Simulation summary

compound; space group; case; method; remark; result; experimental value
lead ferrotantalate; Pmm2, no. 25; -1% [001] uniaxial strain; PBEsol; not the ground state; "density of states within about 0.2 eV of the Fermi level 0.302 states/eV per atom; spin polarisation near the Fermi level -47.26 %; largest spin moment on one atom 3.252 μB; energy relative to the unstrained cell 0.992 meV/atom; uniaxial stress, positive in tension -2.353 GPa"; unstrained Pb2FeTaO6 (alloy, R3m): ordered moment = 3.08 μB (for Fe, 10 K, neutron powder diffraction)
Sc2Ni9Ga; P4/mmm; -1.2% biaxial strain in the (001) plane; LDA; doubtful; "energy relative to the unstrained cell 2.153 meV/atom; mean in-plane stress, positive in tension -2.603 GPa"; -
LaAu; Pnma; -; HSE06; -; density of states within about 0.2 eV of the Fermi level 0.497 states/eV per atom; -
Ni₂Mg₂Si₃; C2/m, no. 12; -1% [100] uniaxial strain; r2SCAN; -; "longest distance from Mg to its first shell of neighbours 3.040 Å; mean transverse strain 0.166 %"; -
ZnNaCs₂F₆; Fm3̄m, no. 225; ε_biax = +1% in the (111) plane; PBEsol; -; "energy relative to the unstrained cell 0.740 meV/atom; mean in-plane stress, positive in tension 0.715 GPa"; -
In₂Ir₄WMo; P4/mmm, no. 123; -; LAK; -; density of states within about 0.2 eV of the Fermi level 0.460 states/eV per atom; -
LiInPb2O6; P-31m; -; PBEsol+D3(BJ); -; density of states within about 0.2 eV of the Fermi level 0.614 states/eV per atom; -
Al₄Cu₂W₃; C2/m, no. 12; fixed Ti₃Cu₂Al₄ cell; GAM; -; density of states within about 0.2 eV of the Fermi level 0.787 states/eV per atom; -